Benchmark for C3H7CdCl2NO2 (Pna21)

Volume: calculated: r²SCAN+rVV10 10.58 Å³/atom | lab: 11.19 Å³/atom (293 K, diffraction)